Calculated properties

PbMg₄SeTe₄ [I4/mmm, No. 139] was studied in DFT-PBEsol, where its effective mass of electrons equals 0.26 m_0.
TiWAu [P-3m1] was studied in vdW-DF-cx, where its average volume per atom equals 16.0 A^3/atom.
Within DFT-HSE06, HfRuCoZn [F-43m, No. 216] is found to have a B0 of 186 GPa.
Within PET-OMat-S (machine-learned potential), Ba₂CaMg₆Sb₆ [P-31m, No. 162] is found to have an average volume per atom of 31.8 A^3/atom.
LiAuTe [P6₃mc, No. 186] was studied in DFT-PBEsol, where its stiffness matrix element C44 equals 10.76 GPa, its Poisson's ratio from the Hill-averaged bulk and shear moduli equals 0.394, its polycrystalline longitudinal sound velocity equals 3.011 km/s, its isotropic aggregate VS equals 1.262 km/s and its θD from elastic constants equals 152.4 K.
Within DFT-r2SCAN, TaWMo₂As₄ [Pmm2, No. 25] (constrained to the TaWMo₂P₄ lattice) is found to have an average distance from each atom to its closest neighbor of 2.467 angstrom and an average distance from the As site to its 6 nearest neighbors of 2.474 angstrom.
ScGaN2 [P2/m] (-1.2% biaxial strain in the (100) plane) was studied in RS-DDH, where its calculated smallest direct gap equals 2.351 eV.
Within PBEsol+SOC, LaCo₃B₂ [P6/mmm, No. 191] is found to have a density of states within about 0.4 eV of the Fermi energy of 0.623 states/eV per atom.
AlB₂ [P6/mmm, No. 191] (+2.4% [11-20] uniaxial strain, lateral dimensions fixed) was studied in SG4, where its lowest optical phonon frequency at Γ (imaginary shown as negative) equals 281.1 1/cm.
H₄NF-III (shear strain of +4.5% between the [110] and [001] directions) was studied in DFT-HSE06, where its average distance from each atom to its closest neighbor equals 1.149 angstrom, its minimum first-shell distance around N equals 1.029 angstrom and its d_max from N to its first coordination shell equals 1.039 angstrom.
Within DFT (LDA), Rb2Sn2PSb [P3m1] is found to have a calculated electronic band gap of 0.29 eV.
Within DFT-r2SCAN, ZrTa₃Cr₈ [P-4m2, No. 115] is found to have a lowest optical phonon frequency at Γ (imaginary shown as negative) of 114.5 1/cm.
Within DFT-r2SCAN, InGa2Sb3 [Cmc21] is found to have an average volume per atom of 30.9 A^3/atom.
Experiment gives unstrained AgInTe2 (I-42d) a volume of 33.02 Å³/atom (diffraction). chalcopyrite AgInTe₂ (ε_[110] = +1.5%, uniaxial) was studied in DFT-r2SCAN, where its average volume per atom equals 34.2 A^3/atom.
CaCoAlSi2 [I-4m2] was studied in DFT-PBEsol, where its density of states within about 0.2 eV of the Fermi energy equals 0.533 states/eV per atom, its Hill shear modulus equals 64.24 GPa, its polycrystalline Young's modulus (Hill) equals 160.6 GPa, its stiffness matrix element C11 equals 167.9 GPa, its stiffness matrix element C12 equals 64.99 GPa and its stiffness matrix element C13 equals 71.69 GPa.
Within vdW-DF2, KAgH2F4 [I422] (remark: doubtful) is found to have a hole effective mass (harmonic mean over directions) of 3.836 m_0.
CdIn2SnO6 [R3] was studied in DFT-r2SCAN, where its lowest optical phonon frequency at Γ (imaginary shown as negative) equals 105.8 1/cm, its average high-frequency dielectric constant equals 4.438 and its n_avg (long-wavelength limit, mean over directions) equals 2.107.
Within MS2, Nb₃Mo₄ [R3m, No. 160] is found to have a formation enthalpy of -0.08 eV/atom.
Within DFT-r2SCAN, NiAl₃ [Pmmm, No. 47] is found to have a θD from elastic constants of 470.2 K.
In₄P₃Sb [I-42m, No. 121] was studied in DFT-PBEsol, where its average volume per atom equals 27.4 A^3/atom.
When ZrS2 (P-3m1) is measured, the thermal conductivity is 2.22 W/(m K). Within PET-OMAD-S (machine-learned potential), ZrS₂ [P2₁/m, No. 11] is found to have an average κL at room temperature of 10.41 W m⁻¹ K⁻¹ and a direction-averaged lattice contribution to the thermal conductivity at room temperature with every element isotopically pure of 10.79 W m⁻¹ K⁻¹.
AlVO₄ [C2/m, No. 12] was studied in DFT-r2SCAN (remark: doubtful: two programs disagree under PBEsol), where its hole effective mass (harmonic mean over directions) equals 3.508 m_0.
Within r2SCANh, AgAuS [P21/m] (+1% biaxial strain in the (100) plane) is found to have a calculated electronic band gap of 0.86 eV.
CsTlTeSe₄ [Cm, No. 8] was studied in DFT-PBEsol (remark: doubtful), where its average high-frequency dielectric constant equals 12.03 and its n_avg (long-wavelength limit, mean over directions) equals 3.469.